Computed values

Crystal, Space group, System, Method, Remark, Result, measured
Al3InS6, Cm, "+3% biaxial strain in the (001) plane, other dimensions held", HSE, -, calculated min. direct gap 3.553 eV, -
ordered PbSe0.5Te0.5, "Pmm2, no. 25", +1.6% uniaxial strain along [010], HISS, -, calculated electronic band gap 0.89 eV, "unstrained PbSe0.5Te0.5 (alloy, Fm-3m): band gap = 0.3 eV (300 K, optical gap)"
beta-BaZrP2O8, -, -, HLE16, -, calculated electronic band gap 4.09 eV, -
calcite-type SrCO3, -, -, HSE, -, mass density 3.369 g/cc; average nearest-neighbour interatomic distance 1.535 Å; lattice parameter a 5.218 Å; length of lattice vector c 18.52 Å; average distance between Sr and its 6 nearest neighbours 2.530 Å, "SrCO3 (strontianite, Pnma): density = 3.76 g/cm³ (given as specific gravity)"
CsRbLiRhBr6, "P3m1, no. 156", -, PET-OMAD-S (machine-learned potential), -, Hill-averaged shear modulus GH 5.07 GPa; modulus of elasticity (Hill average) 13.20 GPa; highest phonon frequency at q = 0 for the cell used in the calculation 291.9 cm-1; mixing energy relative to Rb2LiRhBr6 and Cs2LiRhBr6 in the P-3m1 structure 0.597 meV atom⁻¹; VRH Poisson's ratio 0.302, -
LaVO4, "P4/nbm, no. 125", at 3 GPa, PET-OMat-S (machine-learned potential), -, average volume per atom 13.4 Å3/atom, LaVO4 (P21/c) at ambient pressure: volume = 13.91 Å³/atom (diffraction)
ScHfN, "P-6m2, no. 187", -, GGA-PBEsol, without LO-TO splitting, maximum zone-center phonon frequency (no LO-TO splitting) 574 cm-1, -
Cu3Au-type TaIr3, -, at 2 GPa, HISS, -, calculated electronic band gap 0.00 eV, -
Se5S3, "P1, no. 1", -, M05-2X, -, calculated electronic band gap 4.98 eV, -
CsLiHgTe2, "I-4m2, no. 119", -, GGA-PBEsol, -, incompressibility 21 GPa, -
CoGeSTe, "Cm, no. 8", on the lattice of SnGeSTe, GGA-PBEsol, -, total magnetic moment per atom 0.20 μB per atom, -
Y2SbAs, P4/mmm, -, GGA-PBEsol, -, transverse wave speed cT in a polycrystalline solid 2.772 km s⁻¹; Debye characteristic temperature from elastic data 308.0 K, -
CsAuS, "Cmcm, no. 63", -, r²SCAN, -, calculated min. direct gap 2.407 eV, -
MgPd2, Fd-3m, -, MACE-MPA-0 (machine-learned potential), -, Hill-averaged shear modulus GH 38.73 GPa; modulus of elasticity (Hill average) 103.8 GPa; elastic stiffness constant C11 140.5 GPa; elastic stiffness constant C12 91.99 GPa; elastic stiffness constant C44 53.02 GPa; VRH Poisson's ratio 0.340, -
Ni3Si, "P6_3/mmc, no. 194", -, r2SCAN-L, -, calculated electronic band gap 0.00 eV, "Ni3Si (Pm-3m): band gap = 0 eV (metallic, no gap)"
MgCd5Te6, "C222, no. 21", -, GGA-PBEsol, without LO-TO splitting, maximum zone-center phonon frequency (no LO-TO splitting) 248 cm-1, -